{"compound": "C15 CaIr2", "space_group": "Fd-3m", "method": "DFT-PBEsol", "average DOS within approximately ±0.2 eV of the Fermi level [states/eV per atom]": 0.943, "Drude ħω_p (rms average over x, y and z) [eV]": 3.606, "bulk resistivity × MFP, directional mean [10⁻¹⁶ Ω m²]": 11.96}
{"compound": "HfMoCN", "space_group": "P3m1", "method": "DFT-PBE", "average DOS within approximately ±0.2 eV of the Fermi level [states/eV per atom]": 0.369, "average Fermi velocity [10⁵ m/s]": 3.503}
{"compound": "NaCl-type BaSe", "system": "-1% equibiaxial strain in (001)", "method": "DFT-PBE", "E_strained − E_unstrained [meV/atom]": 2.152, "half-trace of the in-plane stress tensor (compression negative) [GPa]": -0.937}
{"compound": "cubic perovskite KTaO3", "system": "+2% equibiaxial strain in (001)", "method": "PET-OMAD-S+D3(BJ) (machine-learned potential)", "volume [Å³/atom]": 13, "expt.": "unstrained KTaO3 (Pm-3m): volume = 12.69 Å³/atom (298 K, diffraction)"}
{"compound": "KBr", "space_group": "Pm-3m", "method": "DFT-PBEsol", "remark": "without LO-TO splitting", "top zone-centre optical mode [1/cm]": 90, "expt.": "KBr (Fm-3m): highest zone-centre phonon = 115 cm⁻¹ (film, far-infrared transmission)"}
{"compound": "CdTl2Te4", "space_group": "I-4", "method": "DFT-PBE", "remark": "doubtful: the gap is so narrow that the bands may be crossed or inverted", "calculated min. direct gap [eV]": 0.112}
{"compound": "SiGe", "space_group": "Pmma", "system": "-0.5% equibiaxial strain in (001)", "method": "PET-OMat-S (machine-learned potential)", "volume [Å³/atom]": 22}
{"compound": "CaMgGe2O6", "space_group": "R-3", "method": "HSE06@PBE", "calculated electronic band gap [eV]": 5.7}
{"compound": "TaMoCAs", "space_group": "P3m1", "method": "DFT-PBEsol", "bulk resistivity × MFP, directional mean [10⁻¹⁶ Ω m²]": 23.41, "(ρλ)_ab [10⁻¹⁶ Ω m²]": 27.62, "ρλ product along [001] [10⁻¹⁶ Ω m²]": 17.94, "VRH Poisson's ratio": 0.264, "speed of sound (longitudinal, polycrystalline) [km s⁻¹]": 6.206, "transverse sound velocity vt of the polycrystalline aggregate [km s⁻¹]": 3.515}
{"compound": "B1 LaS", "method": "SevenNet-l3i5 (machine-learned potential)", "E_form [eV/atom]": -2.2, "expt.": "formation enthalpy = -456 kJ/mol (298 K)"}
{"compound": "Cu2ZnO3", "space_group": "P-3m1", "method": "DFT-r2SCAN", "volume [Å³/atom]": 9}
{"compound": "ZrNiGe half-Heusler", "method": "PET-OMat-S (machine-learned potential)", "remark": "doubtful", "lattice thermal conductivity at 300 K, averaged over x, y and z [W/m·K]": 18.62, "isotopically pure lattice thermal conductivity κ_pure at 300 K, averaged over x, y and z [W/m·K]": 21.55}
{"compound": "Mg3STe2", "space_group": "I-4m2", "method": "PBEsol+D3", "E_form [eV/atom]": -1.0}
{"compound": "zinc blende AlP", "method": "DFT-PBEsol", "lattice thermal conductivity at 300 K, averaged over x, y and z [W/m·K]": 85.20, "isotopically pure lattice thermal conductivity κ_pure at 300 K, averaged over x, y and z [W/m·K]": 85.20, "expt.": "thermal conductivity = 90 W/(m K) (zincblende, 298 K)"}
{"compound": "InAl2N3", "space_group": "I-4m2", "method": "DFT-PBE", "E_form [eV/atom]": -0.9}
{"compound": "LiBSiO4", "space_group": "I-4", "system": "at 10 GPa", "method": "DFT-PBEsol", "remark": "without LO-TO splitting", "top zone-centre optical mode [1/cm]": 1004}
{"compound": "cubic ScN", "method": "PET-OMAD-S (machine-learned potential)", "volume [Å³/atom]": 11, "expt.": "volume = 10.94 Å³/atom (diffraction)"}
{"compound": "InAuPdSb", "space_group": "P3m1", "method": "DFT (LDA)", "average DOS within approximately ±0.2 eV of the Fermi level [states/eV per atom]": 0.362, "average Fermi velocity [10⁵ m/s]": 8.263}
{"compound": "SrZn5", "space_group": "P6/mmm", "method": "rev-vdW-DF2", "average DOS within approximately ±0.2 eV of the Fermi level [states/eV per atom]": 0.354}
{"compound": "normal spinel MgAl2O4", "system": "at p = 3 GPa", "method": "HSE06@PBE", "calculated electronic band gap [eV]": 7.2}
{"compound": "GaAlN2", "space_group": "P-4m2", "method": "DFT-PBEsol", "transverse sound velocity vt of the polycrystalline aggregate [km s⁻¹]": 4.863, "Debye temperature ΘD from the average sound velocity [K]": 725.4}
{"compound": "GaP", "method": "PET-MAD-S 1.6 (machine-learned potential)", "volume [Å³/atom]": 20, "expt.": "volume = 20.24 Å³/atom (diffraction)"}
{"compound": "B3N2P", "space_group": "I-4m2", "system": "-1% biaxial strain in the (100) plane", "method": "AM05", "volume [Å³/atom]": 7}
{"compound": "rock salt SrTe", "system": "-0.8% equibiaxial strain in (001)", "method": "DFT-PBEsol", "remark": "without LO-TO splitting", "top zone-centre optical mode [1/cm]": 126}